Calculated properties

Sc2PdPt in Amm2, No. 38; r2SCAN meta-GGA; cell volume per atom 18.6 Å3/atom
CaBe(CO3)2 in C2, No. 5; r2SCAN, static, by perturbation theory; powder-averaged static SHG coefficient 1.60 pm/V; static SHG d_max (parallel polarizations) 2.47 pm/V
wurtzite zinc telluride; r2SCAN with spin-orbit coupling; energy separation between the valence-band maximum and the split-off band in r2SCAN 0.885 eV; spin splitting at the top of the valence band with the r2SCAN meta-GGA 0.000 meV; r2SCAN Rashba coefficient αR at the valence band maximum 0.00 eV Å; spin splitting at the bottom of the conduction band with the r2SCAN meta-GGA 6 meV; αR (CBM, r2SCAN) 0.39 eV Å
ScInOBr2 in Cmcm; HSE06 hybrid DFT; computed E_gap 2.79 eV
BaOsPF in P4/nmm; DFT (PBEsol); thermal pressure coefficient at room temperature (PBEsol) 2.62 MPa/K; PBEsol magnitude of the thermal pressure coefficient αK_T at room temperature 2.62 MPa/K
Na2ZnSiTe4 in C2; r2SCAN+rVV10; cell volume per atom 30.7 Å3/atom
La2PI2 in P-3m1; r2SCAN meta-GGA; intraband plasma energy at the r2SCAN level 2.59 eV; 300 K resistivity of 8-nm-wide square nanowires calculated with the r²SCAN functional 55.1 μΩ·cm; Ziman resistivity ρe-ph at T = 77 K (r²SCAN) 10.01 μΩ·cm; phonon-limited (1/ρ)(dρ/dT) at room temperature from r2SCAN 0.35 % per K; Drude relaxation time at room temperature (r2SCAN) 13.3 fs; resistivity anisotropy ρ_max/ρ_min 69.72
GaAl2N3 in P3m1, No. 156, temperature: 300; Boltzmann equation in PET-MAD (on a structure that the potential relaxed and DFT didn't); average κL at room temperature (MLIP, BTE) 117.4 W/mK; phonon thermal conductivity in the direction of highest conductivity at room temperature from Boltzmann transport calculations with an ML potential 147.6 W/mK; LTC in the most thermally resistive direction at room temperature from the phonon Boltzmann equation with MLIP force constants 57.1 W/mK; orientation-averaged phonon thermal conductivity at room temperature excluding phonon-isotope scattering (BTE with MLIP force constants) 125.3 W/mK; phonon mean free path at which the normalized cumulative κL reaches 0.5 (BTE with an MLFF, T = 300 K) 135.7 nm
LiCo2FeO4 in I-42m; r2SCAN meta-GGA; maximum local magnetic moment 3.51 μB; μ_0M_s 0.13 T; energy gain of the FM state over the most stable alternative spin configuration -202 meV per magnetic atom
LaNiAsN in P4/nmm; r2SCAN meta-GGA (remark: the magnetic order is undecided); net magnetic moment μ 0.12 Bohr magnetons per atom
BiPtI in Cmcm, No. 63; r2SCAN+rVV10; net magnetic moment μ 0.00 Bohr magnetons per atom
CaAl2TaN4 in P-3m1; r2SCAN+rVV10; mass per unit volume 6.04 g/cc; energy above the convex hull of competing phases 194 meV per atom; crystal binding energy relative to isolated atoms 6.05 eV atom⁻¹; DOS at EF 0.21 per eV per atom
PrRh3B2 in P6/mmm, No. 191; the Hubbard-I limit (on PBEsol, with multiplets scaled to measurement); valence of the f ion in the Hubbard-I limit 3; valence-band-to-f charge-transfer energy in the Hubbard-I approximation 2.8 eV
CsAuO2 in Cmcm, No. 63; HSE06 hybrid DFT; net magnetic moment μ 0.00 Bohr magnetons per atom
NaLi2Cl3 in Cmc2_1, No. 36; r2SCAN, of the electrons alone, at long wavelengths; refraction index 1.509; birefringence 0.013
orthorhombic molybdenum digermanide; r2SCAN meta-GGA; formation energy from the elements -0.15 eV atom⁻¹